Computed values

* triclinic Rb6V11O28 [P1]: DFT-r2SCAN theoretical E_gap 0.18 eV
* rhombohedral FeRhO3 [R-3]: r2SCAN+rVV10 ΔHf -1.29 eV atom⁻¹
* Cs2TcNCl5 [I4mm]: r2SCAN+rVV10 theoretical minimum direct energy gap 1.48 eV
* monoclinic Cs2Nb3Tc3S6 [Pm]: r2SCAN+rVV10 net spin moment 0.00 μB/atom
* rhombohedral Be3N2 [R-3c]: DFT-PBE cell volume per atom 6.7 A^3/atom [lab value: Be3N2 (Ia-3): volume = 6.75 Å³/atom (diffraction)]
* spinel MnCr2S4: DFT-r2SCAN mass density 3.70 g/cm3, energy relative to competing phases -43 meV atom⁻¹, cohesion energy 4.25 eV atom⁻¹
* cubic KBeAs [P213]: r2SCAN+rVV10 mass density 3.14 g/cm3, energy relative to competing phases 187 meV atom⁻¹, cohesion energy 2.99 eV atom⁻¹
* BaSiH6 [C2/c]: DFT-PBE cell volume per atom 11.1 A^3/atom